TiFeCoGa (F-43m) was studied in AM05, where its formation energy equals -0.5 eV per atom.

Pb2ZnGe2O7 (P-421m) was studied in r2SCAN, where its volume equals 15 Å³ per atom.

Co8NiAg (P3m1) (+1% biaxial strain in the (11-20) plane) was studied in PBEsol+DMFT, where its largest lasting moment of a d shell in the paramagnet equals 0.915 μB, its largest instantaneous moment of a d shell equals 1.651 μB and its mass enhancement of the quasiparticles equals 2.268.

CdPbF6 (R-3) (at 6 GPa) was studied in HSE06, where its calculated smallest direct gap equals 4.543 eV.

Mg2As2O7 (P-1) was studied in r2SCAN, where its hole mass (harmonic mean over directions) equals 3.987 m_e.

monoclinic As2 Nb3 P2 Ta1 (Cm) (+1.5% (001) biaxial strain) was studied in PET-OMat-S+D3(BJ) (machine-learned potential), where its energy relative to the unstrained cell equals 6.610 meV/atom and its mean in-plane stress, positive in tension equals 4.177 GPa.

Within TASK, α-PbO2-type tin dioxide ([001] axis strained uniaxially by -2.4%) is found to have a calculated band gap of 3.1 eV. As measured, SnO2 (Pbcn) has a band gap of 3.74 eV (film, optical transmission).

triclinic Cr1 F6 Pt1 (P-1) (with the lattice vectors of CuPtF6) was studied in PBEsol, where its bulk modulus equals 42 GPa.

hexagonal Au1 B4 Hf1 (P6/mmm) was studied in MACE-MPA-0 (machine-learned potential) (remark: without LO-TO splitting), where its highest zone-center phonon equals 709 cm⁻¹.

Within PET-OMat-S (machine-learned potential), Zn2HgS2Te (I-4m2) is found to have a bulk modulus of 52 GPa.

monoclinic Co2 Pd1 Ru1 (P2_1/m) was studied in r2SCAN, where its magnetic moment equals 1.2 μB per atom.

Within PBEsol, HgBiP (R3m) is found to have a bulk modulus of 27 GPa.